DFT results

We ran DFT (LDA) on F7 In1 K1 Tl1 [Amm2] (remark: doubtful: it includes the strain energy of another functional's geometry) and found that its ΔHf is -2.5 eV atom⁻¹.
We ran DFT-PBEsol on neutral C_i in Al7 Cu1 [P1] (supercell of 32 atoms, under copper-rich conditions) and found that its ΔEf is 1.2 eV.
We ran DFT-PBEsol on Zn_Pd (site 3 of 4) in Cr2 Mn1 Pd9 [P4/mmm] (1/36 substitution) and found that its substitutional energy is -0.9 eV.
We ran DFT-HSE06 on neutral Pt_Zn (8-fold site) in Mg5 Pt1 Zn4 [P4/mmm] (40 atoms per supercell) and found that its density of states within about 0.4 eV of the Fermi energy is 0.257 states/eV per atom.
We ran DFT-HSE06 on the vacancy-ordered double perovskite Rb2PdBr6 (110) surface [Fm-3m] (7.3 Å slab) and found that its mean nearest-neighbor separation is 2.703 Å, its film thickness t from the outermost nuclear positions is 6.980 Å and its minimum atomic pair distance r_min is 2.459 Å.
When Sb_S in ordered Mg0.5Zn0.5S [P-4m2] (1/16 substitution) is calculated with r²SCAN+D3(BJ), the total magnetic moment per cell is 1 Bohr magnetons and the largest on-site spin moment is 0.302 Bohr magnetons.
When the C1 Sc1 Te1 Y1 (11-20) surface [P63mc] (5.5 Å slab) is calculated with DFT-r2SCAN, the E_vac − E_VBM is 4.2 eV.
When Rb_Ba in Ba1 K1 Sb1 [P63/mmc] (1/12 substitution) is calculated with DFT-PBEsol (remark: doubtful), the substitutional energy is 1.5 eV.
When the (001) surface of Pt2AuAg8 [C2/m] (6.1 Å film) is calculated with DFT-r2SCAN, the density of states within about 0.2 eV of the Fermi energy is 0.300 states/eV per atom.
We ran DFT (LDA) on the (100) surface of BiBO3 [P21/c] (12.4 Å film) and found that its E_vac − E_VBM is 6.1 eV.
In the lab, AgAlO2 (P63/mmc) shows a volume of 11.09 Å³/atom (diffraction). We ran DFT-PBEsol on delafossite AgAlO2 [R-3m] and found that its volume per atom is 11 Å3/atom.
We ran DFT-r2SCAN on the (110) surface of Ta5WRu4 [P4/mmm] (6.8 Å film) and found that its surface energy γ is 2.5 J m⁻².
We ran HISS on B2 Cr2 Ni1 [Immm] and found that its density of states within about 0.2 eV of the Fermi energy is 0.296 states/eV per atom.
We ran DFT-HSE06 on In_Si in Ge2 Hf1 N8 Si3 [R-3m] (1/6 substitution) (remark: doubtful: it includes the strain energy of another functional's geometry) and found that its substitutional energy is 5.9 eV.
When a sheet of SiTe [C2] (2 layers) is calculated with rVV10, the E_vac − E_VBM is 4.3 eV.
When As1 Sb1 Sr3 [Pmmn] is calculated with DFT-r2SCAN, the mh* (harmonic average over directions) is 0.927 m0, the Voigt–Reuss–Hill shear modulus is 21.18 GPa, the E_Hill is 52.86 GPa, the Poisson's ratio (Hill) is 0.248, the polycrystalline longitudinal sound velocity is 3.849 km/s and the polycrystalline shear wave velocity is 2.228 km/s.